Calculated properties

When the iridium(001)–calcium fluoride (111) interface is calculated with r²SCAN+rVV10, the interfacial distance is 2.34 angstrom. When a film of gold(100) [Fm-3m] on yttrium oxyorthogermanate (10-1) [C2/c] is calculated with r²SCAN+rVV10, the shortest distance across the interface is 2.25 angstrom and the interface dipole barrier is 0.206 eV. When Pm-3m FeCo(110) on Pm-3m KZnF3(100), fit 2 is calculated with r²SCAN+rVV10, the shortest distance across the interface is 2.09 angstrom and the interface dipole barrier is 0.528 eV. When a film of rubidium chloride (100) [Fm-3m] on ScAlN2(010) [Pmc2_1] [wurtzite (10-10)] is calculated with r²SCAN+rVV10, the work of separation (WoS) is 0.546 J/m^2, the shortest distance across the interface is 2.83 angstrom and the interface dipole barrier is -1.26 eV. We ran r2SCAN meta-GGA on a film of palladium on alumina (remark: a learned potential made the glass) and found that its Φ_m of the separated electrode is 4.96 eV and its rigid work of separation is 1.02 J/m^2. We ran r2SCAN meta-GGA on Na2AlSi3ON5 (P2_1, No. 4) and found that its net magnetic moment μ is 0.00 μB/atom. We ran r²SCAN+rVV10 on a film of YGe3(001) [Cmcm] on sodium bromide (100) [Fm-3m] and found that its shortest distance across the interface is 2.90 angstrom and its interface dipole barrier is 0.557 eV. When calcium oxide (100) [Fm-3m] on a scandium aluminate (100) [Pnma] substrate is calculated with r²SCAN+rVV10 with HSE06 band edges, the hole barrier from the film into the substrate is 1.11 eV and the electron barrier from the substrate into the film is -0.116 eV. We ran r²SCAN+rVV10 on a film of magnesium(10-11) [P6_3/mmc] on cesium bromide (110) [Pm-3m] and found that its shortest distance across the interface is 2.91 angstrom and its interface dipole barrier is 1.47 eV. We ran r²SCAN+rVV10 with HSE06 band edges on potassium fluoride (100) [Fm-3m] on a barium carbonate (101) [Pnma] substrate and found that its hole barrier from the film into the substrate is -1.73 eV and its electron barrier from the substrate into the film is 0.409 eV. When P-31m Ta2N(10-10) on Pmn21 WTe2(001) is calculated with r²SCAN+rVV10, the work of separation (WoS) is 1.41 J/m^2, the shortest distance across the interface is 2.75 angstrom and the ΔΦ (film relative to the substrate) is -0.370 eV. When Fm-3m NaI(100) on I-42d AgGaTe2(110), fit 2 is calculated with r²SCAN+rVV10 with HSE06 band edges, the hole barrier from the film into the substrate is -1.34 eV and the electron barrier from the substrate into the film is 2.07 eV. We ran r²SCAN+rVV10 with HSE06 band edges on discandium carbide (0001) [P-3m1]/calcium oxide (100) [Fm-3m] (remark: this method failed a lab check: a barrier's change between two metals on one substrate) and found that its electron Schottky barrier is 0.861 eV and its hole Schottky barrier is 4.45 eV. We ran r2SCAN meta-GGA on WC (R3m) and found that its cell volume per atom is 10.4 Å³ per atom. Experimentally, WC (P-6m2) has a volume of 10.38 Å³/atom (300 K, diffraction). We ran r2SCAN meta-GGA on ZnGa2GeP4 (I-4, No. 82) and found that its net magnetic moment μ is 0.00 μB/atom. When Fm-3m CoSi2(110) on F-43m BN(100), fit 2 is calculated with r²SCAN+rVV10 with HSE06 band edges (remark: this method failed a lab check: a barrier's change between two metals on one substrate), the electron Schottky barrier is 3.71 eV and the hole Schottky barrier is 2.08 eV.